DFT results

According to PBE+D3, 1T-HfTe2 [P-3m1] has a ΔE_f of -0.8 eV per atom. At the vdW-DF-cx level, double perovskite Cs2NaFeCl6 [Fm-3m] shows a mean atomic volume of 27 Å3/atom. In the lab, Cs2NaFeCl6 (Fm-3m) shows a volume of 27.64 Å³/atom (300 K, diffraction). At the revPBE level, β-CdP2 [#96] shows a lattice constant a of 5.409 Å and a c-axis length of 20.122 Å. As measured, it has a = 5.29, c = 19.74 Å (tetragonal, ZnP2 type). According to BEEF-vdW, α-ZrW2O8 has a ΔE_f of -2.5 eV per atom.